Calculated properties

Formula, Space group, System, Theory, Calculated band gap [eV], experiment
hexagonal germanium dioxide, -, -, PBE0@PBE, 6.09, "band gap = 6.6 eV (hexagonal, quartz type)"
orthorhombic Ga3PAs2, "Imm2, orthorhombic", "(010) facet, 18.0 Å thick film", HSE06@PBE, 1.58, -
hexagonal Ru3Cu, "P-6m2, hexagonal", -, DFT (PBEsol), 0.00, -
wurtzite CdSe, P63mc, "(10-10) surface, 18.6 Å film", PBE+D3(BJ), 1.19, "bulk CdSe (α, P63mc): band gap = 1.74 eV (298 K)"
tetragonal RuIn3, "P42/mnm, tetragonal", "(001) facet, 10.8 Å thick film", DFT (PBE), 0.00, -
ScNbN2O, Cmmm, -, DFT (r2SCAN), 1.56, -
monoclinic GaAlSe3, "Cc, monoclinic", "(010) facet, 6.8 Å thick film", HSE06@PBE, 2.30, -
PbSb2O6-type CaSb2O6, P-31m, -, HSE06@PBE, 4.64, "band gap = 5.0 eV (powder, optical)"
anatase-type ZrO2, I41/amd, "(001) surface, 10.8 Å film", DFT (PBEsol), 3.11, bulk ZrO2 (P21/c): band gap = 5.5 eV
rhombohedral Sb2STe2, "R3m, rhombohedral", "two-dimensional structure, 2 monolayers", PBE+D3(BJ), 0.34, -
orthorhombic HfTeO5, "Pnma, orthorhombic", -, DFT (r2SCAN), 1.90, -
orthorhombic Ni3Pd, "Pmmn, orthorhombic", -, DFT (PBE), 0.00, -